Simulation summary

According to DFT-LDA, θ-CuGa2 (+4.5% biaxial strain in the (001) plane) has a lattice constant a of 2.915 Å, a lattice constant c of 5.499 Å, a density of 7.212 g/cm³, a mean distance to the nearest neighbour of 2.503 Å, a shortest distance from Ga to its first shell of neighbours of 2.476 Å and a longest distance from Ga to its first shell of neighbours of 2.915 Å. In experiments on unstrained CuGa2 (tetragonal, P4/mmm), a = 2.83, c = 5.84 Å (cell with 3 atoms).
According to DFT (PBEsol), Cd1 Mg2 O6 Zn3 in Cm (-3% uniaxial strain along [010]) has a lattice constant a of 12.16 Å, a lattice constant b of 3.203 Å, a lattice constant c of 7.889 Å, a density of 5.055 g/cm³, a mean distance to the nearest neighbour of 1.980 Å and a shortest distance from Cd to its first shell of neighbours of 2.152 Å.
According to DFT (PBEsol), MnCoTe in F-43m has a lattice constant a of 5.769 Å, a density of 8.353 g/cm³ and a mean distance to the nearest neighbour of 2.498 Å.
According to DFT (PBEsol), ordered Zr0.5Ti0.5O2 in P2/c (-2.4% biaxial strain in the (001) plane) has a lattice constant a of 5.346 Å, a lattice constant b of 5.362 Å, a lattice constant c of 5.882 Å, a density of 4.455 g/cm³, a mean distance to the nearest neighbour of 1.918 Å and a shortest distance from Zr to its first shell of neighbours of 2.023 Å. In the lab, unstrained Zr0.5Ti0.5O2 (orthorhombic, Pbcn) shows a density of 5.15 g/cm³ (theoretical density from unit cell).
According to DFT (PBEsol), ordered Ge0.5Si0.5O2 in P21 (-1% biaxial strain in the (001) plane) has a lattice constant a of 4.943 Å, a lattice constant b of 4.983 Å, a lattice constant c of 7.042 Å, a density of 3.153 g/cm³, a mean distance to the nearest neighbour of 1.665 Å and a shortest distance from Ge to its first shell of neighbours of 1.744 Å.
At the DFT (PBEsol) level, C1 N1 V2 in P-3m1 (+2% uniaxial strain along [0001]) shows a lattice constant a of 2.760 Å, a lattice constant c of 10.70 Å, a density of 6.021 g/cm³, a mean distance to the nearest neighbour of 2.076 Å, a shortest distance from V to its first shell of neighbours of 2.069 Å and a longest distance from V to its first shell of neighbours of 2.089 Å.
At the DFT (PBE) level, In4 Ni2 Tb5 in Pbam shows a lattice constant a of 8.030 Å, a lattice constant b of 18.00 Å and a lattice constant c of 3.611 Å. In experiments on it, a = 7.907 Å (130 K, neutron powder diffraction, on the paper's own axes).
According to DFT (r2SCAN), Ir1 Pt3 Si4 in Pm (-1.2% biaxial strain in the (010) plane) has a lattice constant a of 5.445 Å, a lattice constant b of 3.644 Å, a lattice constant c of 5.917 Å, a density of 12.59 g/cm³, a mean distance to the nearest neighbour of 2.403 Å and a shortest distance from Ir to its first shell of neighbours of 2.395 Å.
At the DFT (PBE) level, Ni3 Pt5 in Cmm2 (+2% biaxial strain in the (100) plane) shows a lattice constant a of 5.368 Å, a lattice constant b of 7.773 Å, a lattice constant c of 5.534 Å, a density of 16.56 g/cm³, a mean distance to the nearest neighbour of 2.662 Å and a shortest distance from Ni to its first shell of neighbours of 2.622 Å.
At the DFT (PBE) level, Al2 Bi1 Lu1 O6 in R3 (-1.2% biaxial strain in the (0001) plane) shows a lattice constant a of 5.278 Å, a lattice constant c of 13.30 Å, a density of 8.293 g/cm³, a mean distance to the nearest neighbour of 1.972 Å, a shortest distance from Al to its first shell of neighbours of 1.877 Å and a longest distance from Al to its first shell of neighbours of 1.970 Å.
At the DFT (PBEsol) level, Bi1 O6 Sr2 Ta1 in Amm2 shows a lattice constant a of 8.173 Å, a lattice constant b of 6.168 Å, a lattice constant c of 6.522 Å, a density of 6.679 g/cm³, a mean distance to the nearest neighbour of 2.085 Å and a shortest distance from Bi to its first shell of neighbours of 2.207 Å.
At the DFT-LDA level, rock-salt HfN in Fm-3m shows a lattice constant a of 4.465 Å, a density of 14.36 g/cm³ and a mean distance to the nearest neighbour of 2.233 Å. Experimentally, HfN (Fm-3m) has a = 4.54 Å (rock-salt) and a density of 13.8 g/cm³ (cubic, 298 K).
According to DFT (PBEsol), anatase HfO2 has a lattice constant a of 3.973 Å, a lattice constant c of 10.46 Å, a density of 8.467 g/cm³, a mean distance to the nearest neighbour of 2.048 Å, a shortest distance from Hf to its first shell of neighbours of 2.048 Å and a longest distance from Hf to its first shell of neighbours of 2.117 Å. When HfO2 (phase not stated) is measured, the density is 10.108 g/cm³ (X-ray diffraction).
At the DFT-LDA level, Zn2SnGeO6 in R3 (-1.2% biaxial strain in the (0001) plane) shows a lattice constant a of 5.040 Å, a lattice constant c of 13.78 Å, a density of 6.869 g/cm³, a mean distance to the nearest neighbour of 1.923 Å, a shortest distance from Ge to its first shell of neighbours of 1.867 Å and a longest distance from Ge to its first shell of neighbours of 1.943 Å.
According to DFT (r2SCAN), Ge1 Si1 W1 in Ibam (-1.2% uniaxial strain along [010]) has a lattice constant a of 8.003 Å, a lattice constant b of 9.156 Å, a lattice constant c of 4.625 Å, a density of 11.15 g/cm³, a mean distance to the nearest neighbour of 2.596 Å and a shortest distance from Si to its first shell of neighbours of 2.595 Å.
According to DFT (PBEsol), Ba1 O6 Sr1 Zr2 in Amm2 (+3% biaxial strain in the (100) plane) has a lattice constant a of 8.167 Å, a lattice constant b of 6.054 Å, a lattice constant c of 6.071 Å, a density of 5.569 g/cm³, a mean distance to the nearest neighbour of 2.179 Å and a shortest distance from O to its first shell of neighbours of 2.040 Å.
According to DFT (PBE), Mo1 Ni1 Zr4 in F-43m has a lattice constant a of 12.41 Å.
At the DFT (PBEsol) level, NaCl-type LiBr shows a lattice constant a of 5.410 Å, a density of 3.643 g/cm³, a mean distance to the nearest neighbour of 2.705 Å, a shortest distance from Li to its first shell of neighbours of 2.705 Å and a longest distance from Li to its first shell of neighbours of 2.705 Å. In the lab, LiBr (Fm-3m) shows a = 5.501 Å (300 K) and a density of 3464 kg/m³, or 3.464 g/cm³ (298 K).
According to DFT (r2SCAN), Ru2CoNiSi8 in Cm has a lattice constant a of 12.48 Å, a lattice constant b of 3.746 Å, a lattice constant c of 6.974 Å, a density of 5.564 g/cm³, a mean distance to the nearest neighbour of 2.305 Å and a β of the conventional cell of 94.92 °.
According to DFT (PBE), brookite TiO2 in Pbca has a lattice constant a of 5.168 Å, a lattice constant b of 9.260 Å, a lattice constant c of 5.505 Å, a density of 4.027 g/cm³, a mean distance to the nearest neighbour of 1.883 Å and a shortest distance from Ti to its first shell of neighbours of 1.860 Å. Experimentally, it has a = 5.138 Å (single crystal, 298 K, single-crystal X-ray diffraction, on the paper's own axes) and a density of 4.14 g/cm³ (brookite).
According to DFT (PBEsol), O6 Pb2 Ti1 Zr1 in Pmm2 (started as Pmm2) has a lattice constant a of 4.012 Å, a lattice constant b of 7.940 Å, a lattice constant c of 4.264 Å, a density of 7.939 g/cm³, a mean distance to the nearest neighbour of 2.036 Å and a shortest distance from Pb to another atom of 2.475 Å.
According to DFT-LDA, ordered Zr0.5Ti0.5Si2 in Amm2 (-1.2% biaxial strain in the (100) plane) has a lattice constant a of 3.615 Å, a lattice constant b of 3.529 Å, a lattice constant c of 13.79 Å, a density of 4.748 g/cm³, a mean distance to the nearest neighbour of 2.509 Å and a shortest distance from Si to its first shell of neighbours of 2.389 Å.
According to DFT (PBE), Cr1 La2 O6 in I-42m (-1% biaxial strain in the (001) plane) has a lattice constant a of 4.256 Å, a lattice constant c of 15.77 Å, a density of 4.950 g/cm³, a mean distance to the nearest neighbour of 1.996 Å, a shortest distance from La to its first shell of neighbours of 2.425 Å and a longest distance from La to its first shell of neighbours of 2.460 Å.
According to DFT (PBE), bcc Nb has a lattice constant a of 3.313 Å, a density of 8.484 g/cm³ and a mean distance to the nearest neighbour of 2.869 Å. When Nb (Im-3m) is measured, a = 3.301 Å (bcc, 298 K) and the density is 8.6 g/cm³ (fibre).
At the DFT (PBE) level, Fe5 Ni1 O8 in R-3m (remark: not the ground state; doubtful) shows a lattice constant a of 5.758 Å, a lattice constant c of 14.41 Å, a density of 5.609 g/cm³, a mean distance to the nearest neighbour of 1.929 Å, a shortest distance from Fe to its first shell of neighbours of 1.904 Å and a longest distance from Fe to its first shell of neighbours of 1.997 Å.
At the PBE+D3(BJ) level, Hf1 S3 Se3 Zr1 in Pm shows a lattice constant a of 5.237 Å, a lattice constant b of 3.647 Å, a lattice constant c of 9.091 Å, a density of 5.809 g/cm³, a mean distance to the nearest neighbour of 2.443 Å and a β of the conventional cell of 97.13 °.
At the DFT (PBEsol) level, LiTi8O13 in R-3 (at 8 GPa) shows a lattice constant a of 7.549 Å, a lattice constant c of 13.74 Å, a density of 4.392 g/cm³, a mean distance to the nearest neighbour of 1.951 Å, a shortest distance from Li to its first shell of neighbours of 2.707 Å and a longest distance from Li to its first shell of neighbours of 3.404 Å.
At the DFT (r2SCAN) level, Ge2 Se1 Sn2 Te3 in Cm (-0.75% uniaxial strain along [001]) shows a lattice constant a of 14.40 Å, a lattice constant b of 4.279 Å, a lattice constant c of 7.777 Å, a density of 5.988 g/cm³, a mean distance to the nearest neighbour of 2.833 Å and a shortest distance from Ge to its first shell of neighbours of 2.824 Å.
At the DFT (r2SCAN) level, Ca1 O6 Ru2 Sr1 in I-42m (-1.6% biaxial strain in the (001) plane) shows a lattice constant a of 5.366 Å, a lattice constant c of 8.059 Å, a density of 6.094 g/cm³, a mean distance to the nearest neighbour of 2.071 Å, a shortest distance from O to its first shell of neighbours of 1.958 Å and a longest distance from O to its first shell of neighbours of 2.015 Å.
According to DFT (PBE), C1 N1 Nb1 Ta1 in P3m1 (+0.5% biaxial strain in the (0001) plane) has a lattice constant a of 3.050 Å, a lattice constant c of 5.483 Å, a density of 11.27 g/cm³, a mean distance to the nearest neighbour of 2.220 Å, a shortest distance from C to its first shell of neighbours of 2.210 Å and a longest distance from C to its first shell of neighbours of 2.214 Å.
At the DFT (PBEsol) level, RhCu3 in Cmmm (-1.5% biaxial strain in the (001) plane) shows a lattice constant a of 5.129 Å, a lattice constant b of 7.033 Å, a lattice constant c of 2.634 Å, a density of 10.26 g/cm³, a mean distance to the nearest neighbour of 2.544 Å and a shortest distance from Rh to its first shell of neighbours of 2.544 Å.
At the DFT (r2SCAN) level, monteponite (CdO) (at 16 GPa) shows a lattice constant a of 4.589 Å, a density of 8.826 g/cm³, a mean distance to the nearest neighbour of 2.294 Å, a shortest distance from Cd to its first shell of neighbours of 2.294 Å, a longest distance from Cd to its first shell of neighbours of 2.294 Å and a change in volume of -8.360 %. In the lab, CdO (cubic, Fm-3m) at ambient pressure shows a = 4.695 Å. In the lab, CdO (rock-salt, Fm-3m) at ambient pressure shows a density of 8.15 g/cm³.